| Crystal | Symmetry | Case | Functional | Remark | Result | experiment |
|---|---|---|---|---|---|---|
| triclinic Ag3AsO4 | P-1 | selenium substitutional on oxygen (2-fold site), 1 of 16 replaced | HISS | - | calculated largest Eg near the Fermi energy 2.106 eV; calculated energy gap between occupied and unoccupied states 2.106 eV | undoped Ag3AsO4 (P-43n): band gap 1.55 eV (powder, diffuse reflectance) |
| tetragonal La2Cu3GaGe4 | P-4m2 | lead substitutional on germanium (site 1 of 3), 1 of 16 replaced | SOGGA | - | density of states N(E) averaged over approximately EF ± 0.4 eV 0.277 states/eV per atom | - |
| tetragonal WGe2 | I4/mmm | - | r²SCAN+SOC | - | density of states N(E) averaged over approximately EF ± 0.2 eV 0.218 states/eV per atom; avg. Fermi velocity vF 4.546 10⁵ m/s | - |
| monoclinic InGa2TeSSe | Cm | - | DFT (LDA) | doubtful: it includes the strain energy of another functional's geometry | alloy formation enthalpy from the Cm parent compounds InGa2Te2Se and InGa2S2Se 8.879 meV/atom | - |
| tetragonal PtAu4 | I4/m | neutral gold on the platinum site, 30-atom cell, Pt-rich growth conditions | DFT-HSE06 | doubtful: it includes the strain energy of another functional's geometry | formation energy E_f -0.08 eV | - |
| monoclinic YLuSi2 | Pm | - | BLYP | doubtful: it includes the strain energy of another functional's geometry | alloy formation enthalpy from the Cmcm parent compounds YSi and LuSi 6.360 meV/atom | - |
| orthorhombic Sc3GaO6 | Cmc21 | neutral oxygen vacancy (site 3 of 4), pure-element reservoirs, 40-atom supercell | DFT-HSE06 | - | formation energy E_f 6.43 eV | - |
| rhombohedral Y2ScAlO6 | R-3 | calcium substitutional on scandium, 1 of 4 replaced | PBEsol+U | - | calculated largest Eg near the Fermi energy 4.351 eV; calculated energy gap between occupied and unoccupied states 0.000 eV | - |
| monoclinic Ta3TiCu6Ga2 | Cm | - | DFT-r2SCAN | - | density of states N(E) averaged over approximately EF ± 0.4 eV 0.811 states/eV per atom; alloy formation enthalpy from the Cmmm parent compounds Ti2Cu3Ga and Ta2Cu3Ga 20.53 meV/atom | - |
| orthorhombic Y2ZrCo2 | Immm | - | PET-OMat-S (machine-learned potential) | - | formation energy per atom -0.23 eV/atom | - |
| tetragonal SrCu2O4 | I41/a | sulfur substitutional on oxygen, 1 of 16 replaced | DFT-HSE06 | - | substitutional energy 2.08 eV | - |
| In3AlO6 | P-6m2 | (11-20) surface, 6.8 Å film | HISS | - | calculated smallest direct gap 3.532 eV | - |